Computed values

| Compound | Symmetry | System | Functional | Remark | Result | measured |
|---|---|---|---|---|---|---|
| In2Te | Cmcm, No. 63 | at 1 GPa | rev-vdW-DF2 | - | density of states within about 0.2 eV of the Fermi level 0.438 states/eV per atom | - |
| SmSnO | P4/nmm | - | HSE12s | - | density of states within about 0.2 eV of the Fermi level 0.172 states/eV per atom; spin polarisation near the Fermi level -3.32 %; largest spin moment on one atom 4.905 μB | - |
| Fe2PdAl2B2 | Cmmm, No. 65 | - | r2SCAN | - | density of states within about 0.2 eV of the Fermi level 0.283 states/eV per atom; spin polarisation near the Fermi level 9.19 %; largest spin moment on one atom 1.520 μB | - |
| MnWP2 | P6_3/mmc, No. 194 | - | PBEsol+SOC | - | density of states within about 0.2 eV of the Fermi level 0.496 states/eV per atom; largest spin moment on one atom 1.604 μB; largest orbital moment on one atom, in size 0.014 μB | - |
| Co4N | Pm-3m | +2% uniaxial strain along [001] | MS-PBEl | - | density of states within about 0.2 eV of the Fermi level 0.930 states/eV per atom; spin polarisation near the Fermi level -75.75 %; largest spin moment on one atom 2.042 μB | Co4N (Pm-3m): ordered moment 1.75 μB (film, for Co, 17 K, polarised neutron reflectivity at 0.5 T) |
| Zr2InTe4 | P2/m, No. 10 | - | HSE06 | - | density of states within about 0.2 eV of the Fermi level 0.338 states/eV per atom; shear modulus (Hill average) 17.53 GPa; Young's modulus (Hill average) 43.02 GPa; Poisson's ratio (Hill average) 0.227; longitudinal speed of sound in a polycrystal 2.964 km/s; transverse speed of sound in a polycrystal 1.761 km/s | - |
| VHfCN | R3m | -0.75% uniaxial strain along [1-100] | r2SCAN | - | density of states within about 0.2 eV of the Fermi level 0.435 states/eV per atom; mean Fermi velocity 4.106 10⁵ m/s; energy relative to the unstrained cell 0.856 meV/atom; uniaxial stress, positive in tension -3.494 GPa | - |
| CaPt4In2Sn | R-3m, No. 166 | - | HSE03 | - | density of states within about 0.2 eV of the Fermi level 0.313 states/eV per atom | - |
| HfTaSi3C5 | Cm | on the lattice of TaTiSi3C5 | PBEsol | - | density of states within about 0.2 eV of the Fermi level 0.209 states/eV per atom | - |
| Ca5PdCu4 | P4/mmm | on the lattice of Ca5PdAg4 | HSE06 | - | density of states within about 0.2 eV of the Fermi level 0.485 states/eV per atom | - |
| NbWS3Se | R3m, No. 160 | - | rev-vdW-DF2 | - | density of states within about 0.2 eV of the Fermi level 0.472 states/eV per atom | - |
| HgSnS | Cmcm | at 1.5 GPa | LDA | - | density of states within about 0.2 eV of the Fermi level 0.141 states/eV per atom | - |
| Ti5Te4 | I4/m, No. 87 | -3% uniaxial strain along [110], other dimensions held | PBEsol | - | density of states within about 0.2 eV of the Fermi level 0.699 states/eV per atom; energy relative to the unstrained cell 9.383 meV/atom; uniaxial stress, positive in tension -4.823 GPa | - |
| Cr3C2 | Cmcm | -1.2% uniaxial strain along [010] | PBEsol | - | density of states within about 0.2 eV of the Fermi level 0.734 states/eV per atom; energy relative to the unstrained cell 1.691 meV/atom; uniaxial stress, positive in tension -4.946 GPa | - |
| Sb2PBi | I-42d | - | r2SCAN | doubtful | density of states within about 0.2 eV of the Fermi level 0.569 states/eV per atom | - |
| Mn4AuSn5 | P4/mmm, No. 123 | - | PBEsol | doubtful | density of states within about 0.2 eV of the Fermi level 0.701 states/eV per atom | - |
| Ta4V5 | I4/mmm, No. 139 | on the lattice of Ta4Nb5 | LDA (VWN) | - | density of states within about 0.2 eV of the Fermi level 1.914 states/eV per atom | - |
| BaAuSn | P6_3/mmc, No. 194 | - | LDA | - | density of states within about 0.2 eV of the Fermi level 1.078 states/eV per atom; energy relative to the P-6m2 structure 24.38 meV/atom | - |
| Rh5Cu2 | Immm | - | r2SCAN | doubtful: the average over energy may be far from the value at the Fermi level itself, and can even change the other way | density of states within about 0.2 eV of the Fermi level 1.257 states/eV per atom | - |
| LaZnSi2 | P2_1/m, No. 11 | +0.75% uniaxial strain along [100] | BEEF-vdW | - | density of states within about 0.2 eV of the Fermi level 0.372 states/eV per atom; energy relative to the unstrained cell 0.228 meV/atom; uniaxial stress, positive in tension 0.502 GPa | - |
| hexagonal Ta2N | P-31m, No. 162 | +0.75% biaxial strain in the (0001) plane | HSE06 | - | density of states within about 0.2 eV of the Fermi level 0.259 states/eV per atom; energy relative to the unstrained cell 2.450 meV/atom; mean in-plane stress, positive in tension 4.120 GPa | - |
| Hf2Ge | I4/mcm, No. 140 | +1.6% biaxial strain in the (110) plane, other dimensions held | PBEsol | doubtful | density of states within about 0.2 eV of the Fermi level 0.418 states/eV per atom | - |
| LaCoAs2 | P4/nmm, No. 129 | - | PBEsol | - | density of states within about 0.2 eV of the Fermi level 0.585 states/eV per atom; spin polarisation near the Fermi level 26.71 %; largest spin moment on one atom 0.332 μB | - |
| HfTi5Sn4 | P4/m | +1.5% biaxial strain in the (001) plane | revTPSS | - | density of states within about 0.2 eV of the Fermi level 0.914 states/eV per atom | - |
| Sr2TiRuO6 | Fm-3m, No. 225 | - | WC | doubtful: the run may have ended in a false, metastable or unconverged electronic or spin state | density of states within about 0.2 eV of the Fermi level 0.532 states/eV per atom; largest spin moment on one atom 0.001 μB | - |
| LaRhP | P6_3/mmc, No. 194 | - | PBEsol | - | density of states within about 0.2 eV of the Fermi level 0.897 states/eV per atom; shear modulus (Hill average) 40.79 GPa; Young's modulus (Hill average) 110.5 GPa; elastic constant C11 212.4 GPa; elastic constant C12 136.9 GPa; elastic constant C13 79.79 GPa | - |
| BaAg2GeSi | I4mm, No. 107 | - | PBEsol+SOC | - | density of states within about 0.2 eV of the Fermi level 0.362 states/eV per atom | - |
| Fe2Pd3Ni3 | Pm | +1.5% biaxial strain in the (001) plane, other dimensions held | TASK | - | density of states within about 0.2 eV of the Fermi level 0.923 states/eV per atom; spin polarisation near the Fermi level -71.84 %; largest spin moment on one atom 3.182 μB | - |
| AgSn2Sb | R-3m, No. 166 | - | LDA | - | density of states within about 0.2 eV of the Fermi level 0.430 states/eV per atom; mean Fermi velocity 9.454 10⁵ m/s | - |
| Mo3Au5 | Cmmm, No. 65 | on the lattice of Cr3Au5 | r2SCAN | doubtful: a control may not isolate what it is meant to, or may not be quite as described | density of states within about 0.2 eV of the Fermi level 0.555 states/eV per atom | - |
| IrRh6In | P4/mmm | - | TM | doubtful: the average over energy may be far from the value at the Fermi level itself, and can even change the other way | density of states within about 0.2 eV of the Fermi level 0.878 states/eV per atom | - |
| TiIr4Cu | F-43m | - | PBEsol | - | density of states within about 0.2 eV of the Fermi level 1.177 states/eV per atom; shear modulus (Hill average) 70.27 GPa; Young's modulus (Hill average) 193.4 GPa; elastic constant C11 302.7 GPa; elastic constant C12 239.8 GPa; elastic constant C44 119.3 GPa | - |